PET-OMat-S (machine-learned potential) gives SnZnAg2S2Se2 (Fmm2, no. 42) (remark: without LO-TO splitting) an ω_max(Γ) of 292 cm^-1.
r2SCAN+rVV10 predicts that Sn2STeSe2 (Cm) has a heat of formation of -0.29 eV per atom.
Stillinger-Weber (force field) predicts that HgCd3Se2STe (Cm, no. 8) (remark: without LO-TO splitting) has an ω_max(Γ) of 347 cm^-1.
RS-DDH predicts that CN (Pnnm, no. 58) (biaxially strained by +1.6% in the (010) plane) (remark: doubtful: the k-points may have missed a band edge, or a crossing of bands) has a calculated electronic band gap of 5.39 eV.
HSE06 predicts that Ru2CuAl (I4/mmm) (on the lattice of Pt2CuAl) has a near-Fermi-level density of states (DOS, window half-width ≈ 0.2 eV) of 1.040 states/eV per atom and an average Fermi velocity of 3.966 10⁵ m/s.
SevenNet-l3i5 (machine-learned potential) gives SnHgCl6 (R-3, no. 148) (remark: without LO-TO splitting) an ω_max(Γ) of 292 cm^-1.
v2-sregTM predicts that Al2AgNiRu (I4mm, no. 107) (biaxially strained by +1.5% in the (001) plane) has a calculated electronic band gap of 0.00 eV.
r²SCAN predicts that MgPb2S2Se (I4/mmm, no. 139) has a heat of formation of -0.92 eV per atom.
optB88-vdW gives ZrHfCN (I41md, no. 109) a near-Fermi-level density of states (DOS, window half-width ≈ 0.2 eV) of 0.238 states/eV per atom.
DD-r2SCANH predicts that rutile GeO2 (P42/mnm, no. 136) has a calculated electronic band gap of 4.70 eV. In experiments on it, the band gap is 4.68 eV (rutile, 10 K, optical absorption).
PET-MAD-S 1.6 (machine-learned potential) predicts that Zn2TlKF6 (Fm-3m, no. 225) has a κ_l,avg (300 K) of 1.865 W m-1 K-1 and an average lattice thermal conductivity of the isotopically pure crystal at 300 K of 1.871 W m-1 K-1.
HSE06 predicts that TaW2VP4 (C2) has a near-Fermi-level density of states (DOS, window half-width ≈ 0.2 eV) of 0.378 states/eV per atom.
PBEsol predicts that Cu3Rh2Mo3 (Amm2, no. 38) has a heat of formation of 0.16 eV per atom.
r2SCAN+D3(BJ) predicts that beta-HfBaP2O8 has a low-frequency dielectric constant of 11.3.
HSE06 gives Sn4PbSeTe4 (I4mm, no. 107) (biaxially strained by +1% in the (100) plane) a calculated direct band gap of 0.488 eV.
PBEsol predicts that Sn2Ca (Cmcm, no. 63) has a calculated electronic band gap of 0.00 eV.
r²SCAN predicts that hexagonal GaInO3 has a lattice constant a of 3.321 angstrom, a unit-cell edge length c of 12.04 angstrom, a D_calc of 6.713 g/cm³ and an average distance from each atom to its closest neighbor of 1.988 angstrom. In experiments on it, a = 3.31, c = 12.039 Å (diffraction).
PBEsol gives Al6TiZr (P4/mmm, no. 123) an elastic constant C44 of 81.56 GPa, a Poisson's ratio (Hill) of 0.230, a polycrystalline longitudinal sound velocity of 7.322 km s⁻¹, a polycrystalline transverse sound velocity of 4.338 km s⁻¹ and a θ_D from the mean sound velocity of 566.0 K.
PET-OMAD-S (machine-learned potential) gives Al2MgO4 (Imma, no. 74) a mean atomic volume of 9.4 Å³/atom. As measured, Al2MgO4 (Fd-3m) has a volume of 9.45 Å³/atom (diffraction).
PBEsol gives alpha-Li3BN2 (at a pressure of 15 GPa) (remark: without LO-TO splitting) an ω_max(Γ) of 1798 cm^-1.
PET-OMat-S (machine-learned potential) gives In2PtIrMg4 (P-6m2, no. 187) a mean atomic volume of 19.8 Å³/atom.
PBEsol predicts that Cd2Hg3Se5 (R3m, no. 160) has a calculated electronic band gap of 0.00 eV.
HSE06 predicts that RbBrF2 (R-3m, no. 166) (biaxially strained by -1.5% in the (0001) plane) has a calculated direct band gap of 4.627 eV, a strain energy E_s of 0.670 meV atom⁻¹ and a half-trace of the in-plane stress tensor (compression negative) of -0.263 GPa.
LDA predicts that TiAl2ZnO6 (R3, no. 146) has a heat of formation of -3.02 eV per atom.